Formula	Symmetry	System	Functional	Remark	Highest optical phonon frequency at Γ [cm^-1]	measured
NbIr2Fe	Cmcm	-	MACE-MPA-0 (machine-learned potential)	without LO-TO splitting	215	-
B4InN3P2	R3m	-	PET-MAD-S 1.6 (machine-learned potential)	without LO-TO splitting	1137	-
O3-type sodium cobalt oxide	-	ε_[1-100] = +1%, uniaxial	PBEsol	without LO-TO splitting	573	unstrained NaCoO2 (R-3m): highest zone-centre phonon = 586 cm⁻¹ (powder, Raman scattering)
Ge2STe	R3m	-0.75% biaxial strain in the (0001) plane	optB88-vdW	without LO-TO splitting	226	-